Within PBEsol, rhombohedral AuInSe$_{2}$ (R$\bar{3}$m) is found to have a density of states within about 0.2 eV of the Fermi level of 0.111 states/eV per atom.
hexagonal NiNbP$_{2}$ (P6$_{3}$/mmc) was studied in LDA, where its density of states within about 0.2 eV of the Fermi level equals 0.398 states/eV per atom.
Ta4Mo3 (P6/mmm) was studied in r2SCAN, where its density of states within about 0.2 eV of the Fermi level equals 0.887 states/eV per atom.
Within AM05, hexagonal MgLaCu$_{2}$ (P6$_{3}$/mmc) is found to have a density of states within about 0.2 eV of the Fermi level of 0.746 states/eV per atom.
HfTiN2 (Pmmn) was studied in r2SCAN, where its density of states within about 0.2 eV of the Fermi level equals 0.355 states/eV per atom.
orthorhombic Ge$_{2}$SiC (Pmm2) (+3% biaxial strain in the (001) plane, other dimensions held) was studied in PBEsol, where its density of states within about 0.2 eV of the Fermi level equals 0.228 states/eV per atom, its mean Fermi velocity equals 8.778 10⁵ m/s, its Drude plasma energy (mean over directions) equals 5.509 eV and its resistivity times mean free path, ρλ (mean over directions) equals 15.51 10⁻¹⁶ Ω m².
cubic Zr$_{2}$RhZn (Fm$\bar{3}$m) was studied in LDA, where its density of states within about 0.2 eV of the Fermi level equals 0.983 states/eV per atom and its mean Fermi velocity equals 3.324 10⁵ m/s.
Within rSCAN, trigonal Nb$_{2}$C (P$\bar{3}$m1) is found to have a density of states within about 0.2 eV of the Fermi level of 0.326 states/eV per atom and a mean Fermi velocity of 3.395 10⁵ m/s.
hexagonal Li$_{3}$Zn (P$\bar{6}$m2) was studied in rSCAN, where its density of states within about 0.2 eV of the Fermi level equals 0.354 states/eV per atom and its mean Fermi velocity equals 8.775 10⁵ m/s.
orthorhombic TiRu$_{2}$RhAl$_{2}$ (Cmmm) (+2.4% uniaxial strain along [010]) was studied in PBEsol, where its density of states within about 0.2 eV of the Fermi level equals 0.410 states/eV per atom, its energy relative to the unstrained cell equals 6.832 meV/atom and its uniaxial stress, positive in tension equals 6.721 GPa.
Within vdW-DF-C09, rhombohedral Lu$_{3}$N$_{2}$ (R$\bar{3}$m) is found to have a density of states within about 0.2 eV of the Fermi level of 0.545 states/eV per atom.
Within HSE06, LaWO4 (Cmmm) is found to have a density of states within about 0.2 eV of the Fermi level of 0.345 states/eV per atom.
trigonal MgLaZn$_{2}$Ge$_{2}$ (P$\bar{3}$m1) was studied in BLYP, where its density of states within about 0.2 eV of the Fermi level equals 0.332 states/eV per atom.
Within GAM, tetragonal ordered Mg$_{0.5}$Hg$_{0.5}$S (I4$_{1}$/amd) (on the lattice of MgCdS2) is found to have a density of states within about 0.2 eV of the Fermi level of 0.123 states/eV per atom.
orthorhombic TaRh (Pmma) (on the lattice of MoRh) was studied in HSE06, where its density of states within about 0.2 eV of the Fermi level equals 0.546 states/eV per atom and its mean Fermi velocity equals 5.940 10⁵ m/s.
Within LDA, orthorhombic Sc$_{4}$Sb$_{2}$AsTe (Cmmm) (on the lattice of Sc4Bi2AsTe) is found to have a density of states within about 0.2 eV of the Fermi level of 0.376 states/eV per atom.
tetragonal VAu$_{3}$Cu$_{2}$ (P4/mmm) was studied in r2SCAN (remark: not the ground state; doubtful), where its density of states within about 0.2 eV of the Fermi level equals 0.620 states/eV per atom, its Drude plasma energy (mean over directions) equals 5.568 eV, its Drude plasma energy (in the basal plane) equals 6.096 eV, its Drude plasma energy (along c) equals 4.324 eV, its resistivity times mean free path, ρλ (mean over directions) equals 9.360 10⁻¹⁶ Ω m² and its resistivity times mean free path, ρλ (in the basal plane) equals 7.853 10⁻¹⁶ Ω m².
Within LDA, monoclinic VMoNbS$_{6}$ (Cm) (+1% biaxial strain in the (001) plane) is found to have a density of states within about 0.2 eV of the Fermi level of 0.461 states/eV per atom, an energy relative to the unstrained cell of 3.028 meV/atom and a mean in-plane stress, positive in tension of 2.503 GPa.
Within r2SCAN+rVV10, trigonal Mo$_{3}$S$_{4}$Se$_{2}$ (P3m1) (on the lattice of Zr3S4Se2) (remark: doubtful: two programs disagree under rVV10) is found to have a density of states within about 0.2 eV of the Fermi level of 0.620 states/eV per atom, a spin polarisation near the Fermi level of 99.99 % and a largest spin moment on one atom of 1.796 μB.
rhombohedral Au$_{3}$Cu$_{2}$Sn (R32) was studied in HSEsol+SOC, where its density of states within about 0.2 eV of the Fermi level equals 0.312 states/eV per atom.
Within LDA, hexagonal SnSe (P6$_{3}$mc) (on the lattice of GeSe) is found to have a density of states within about 0.2 eV of the Fermi level of 0.323 states/eV per atom.
Within r2SCAN, orthorhombic NbVRh$_{2}$Pt$_{2}$Zn$_{2}$ (C222) is found to have a density of states within about 0.2 eV of the Fermi level of 0.402 states/eV per atom, a spin polarisation near the Fermi level of 13.39 % and a largest spin moment on one atom of 1.127 μB.
Within HSE06, orthorhombic Hf$_{2}$MoN$_{3}$ (Immm) is found to have a density of states within about 0.2 eV of the Fermi level of 0.256 states/eV per atom.
SrCaCu2Ga2 (P-3m1) was studied in optB88-vdW, where its density of states within about 0.2 eV of the Fermi level equals 0.722 states/eV per atom.
tetragonal V$_{2}$MoSi$_{2}$ (P4/mbm) was studied in optB86b-vdW (remark: doubtful: the average over energy may be far from the value at the Fermi level itself, and can even change the other way), where its density of states within about 0.2 eV of the Fermi level equals 0.867 states/eV per atom.
tetragonal WNi$_{6}$Sn (P4/mmm) was studied in BEEF-vdW, where its density of states within about 0.2 eV of the Fermi level equals 1.015 states/eV per atom.
Experimentally, unstrained BaMnGe (P4/nmm) has an ordered moment of 3.7 μB (powder, for Mn, neutron diffraction). tetragonal BaMnGe (P4/nmm) (-3% biaxial strain in the (100) plane, other dimensions held) was studied in r2SCAN+rVV10, where its density of states within about 0.2 eV of the Fermi level equals 0.587 states/eV per atom, its spin polarisation near the Fermi level equals -5.43 %, its largest spin moment on one atom equals 4.062 μB, its energy relative to the unstrained cell equals 10.10 meV/atom and its mean in-plane stress, positive in tension equals -1.818 GPa.
Within r2SCAN+D3(BJ), Hf6TeSe3 (Amm2) (+1.5% biaxial strain in the (001) plane, other dimensions held) is found to have a density of states within about 0.2 eV of the Fermi level of 0.335 states/eV per atom, an energy relative to the unstrained cell of 8.490 meV/atom and a mean in-plane stress, positive in tension of 3.891 GPa.
tetragonal PbGeAs$_{2}$ (I$\bar{4}$2d) (on the lattice of CdGeAs2) was studied in optB86b-vdW, where its density of states within about 0.2 eV of the Fermi level equals 0.459 states/eV per atom.
Within PBEsol, orthorhombic Ni$_{2}$C (Pnnm) is found to have a density of states within about 0.2 eV of the Fermi level of 0.241 states/eV per atom.
Within HSE06, rhombohedral SrPdZnGa (R3m) is found to have a density of states within about 0.2 eV of the Fermi level of 0.414 states/eV per atom and a mean Fermi velocity of 5.912 10⁵ m/s.
ReB2-type RuB$_{2}$ (P6$_{3}$/mmc) (+2% uniaxial strain along [0001]) was studied in LDA, where its density of states within about 0.2 eV of the Fermi level equals 0.355 states/eV per atom and its uniaxial stress, positive in tension equals 15.23 GPa.